| compound | symmetry | case | method | remark | result | measured |
|---|---|---|---|---|---|---|
| MnAlSn | Pnma | +1.6% biaxial strain in the (001) plane | PBEsol | without LO-TO splitting | highest-frequency Γ mode without LO–TO splitting 378 cm^-1 | - |
| W₃MoS₅Se₃ | P3m1 | - | rVV10 | - | calculated Eg (direct) 1.071 eV | - |
| Ru2NiAl3 | P-3m1 | at 2.5 GPa | r2SCAN | - | a 4.149 angstrom; c 5.061 angstrom; ρ 7.523 g/cm^3; average nearest-neighbour interatomic distance 2.510 angstrom; distance from ruthenium to the closest atom in its first coordination shell 2.500 angstrom; first-shell Ru bond distance (max.) 2.560 angstrom | - |
| ordered V₃Ge₀.₅Sn₀.₅ | Pm3̄ | - | PBEsol | doubtful | ρ(300 K) 166.0 μΩ-cm | - |
| SrPdBr6 | R-3 | - | PET-MAD-S 1.6+D3(BJ) (machine-learned potential) | without LO-TO splitting | highest-frequency Γ mode without LO–TO splitting 249 cm^-1 | - |
| Ti₄C₂AsP | P6̄m2 | - | PET-OMAD-S (machine-learned potential) | - | bulk modulus B0 177 GPa | - |
| ordered Sr₀.₅Ca₀.₅Br | R3̄m | uniaxial ε_[11̄00] = +3%, ε⊥ = 0 | optB86b-vdW | - | calculated band gap 0.00 eV | - |
| Mg₂Sc₂Au₄B | I4/mmm | - | r2SCAN | - | V/N 17.7 Å³ per atom | - |
| AcKSe₂ | R3̄m | lattice parameters set to AcTlSe₂ values | PBEsol | without LO-TO splitting | highest-frequency Γ mode without LO–TO splitting 147 cm^-1 | - |
| beta-CdP₂ | - | - | LDA | - | V/N 22.3 Å³ per atom | volume = 23.04 Å³/atom (diffraction) |
| MgPtNiZn | I4̄m2 | - | PET-OMat-S (machine-learned potential) | - | V/N 14.1 Å³ per atom | - |
| PtRuCuAl₃ | Pmm2 | - | HSE06 | - | V/N 16.1 Å³ per atom | - |
| NaKPdH2 | I4mm | - | r2SCAN | - | V/N 18.1 Å³ per atom | - |
| Sc₂Co₃Ir | R3̄m | - | mBEEF | doubtful: it includes the strain energy of another functional's geometry | E_form -0.45 eV per atom | - |
| RbSc₂F₇ | Cmmm | - | MS0 | - | electron effective mass 2.51 m0 | - |
| HfAg₂ | P4/nmm | - | OFR2 | doubtful | DOS within ~0.2 eV of EF 0.274 states/eV per atom | - |
| LiThNSe | R-3m | +2.25% shear strain between [11-20] and [1-100] | HSE06 | without LO-TO splitting | highest-frequency Γ mode without LO–TO splitting 579 cm^-1 | - |
| ordered Sn₀.₃₇₅Si₀.₁₂₅Ge₀.₅ | Cm | - | GFN1-xTB (tight binding) | without LO-TO splitting | highest-frequency Γ mode without LO–TO splitting 304 cm^-1 | - |
| Ir2Cu5 | C2/m | - | PBEsol | - | minimum optical phonon frequency ω_min at the Γ point (imaginary modes negative) 99.72 cm^-1 | - |
| In₃Al₂As₄Sb | R3m | - | PET-MAD-S 1.6 (machine-learned potential) | - | E_form -0.38 eV per atom | - |
| Si₄CGe₃ | P3m1 | - | HSE06 | - | V/N 18.4 Å³ per atom | - |
| Hf₃NbN₄ | I4/mmm | - | optB88-vdW | - | DOS within ~0.2 eV of EF 0.381 states/eV per atom | - |
| YFe₂GeSi | I4mm | -0.75% equibiaxial strain in (001) | mBEEF | doubtful: it relaxed to a cell whose proportions differ from the given one's by over 8% | DOS within ~0.2 eV of EF 0.315 states/eV per atom; spin polarization around the Fermi energy 7.72 %; maximum local spin moment 2.615 μB; E_strained − E_unstrained 1.321 meV/atom; average of the two in-plane principal stresses (tension taken as positive) -1.678 GPa | - |
| Ge₃Se₂Te | P2₁/m | - | r2SCAN | - | mh* (harmonic average over directions) 0.119 m0 | - |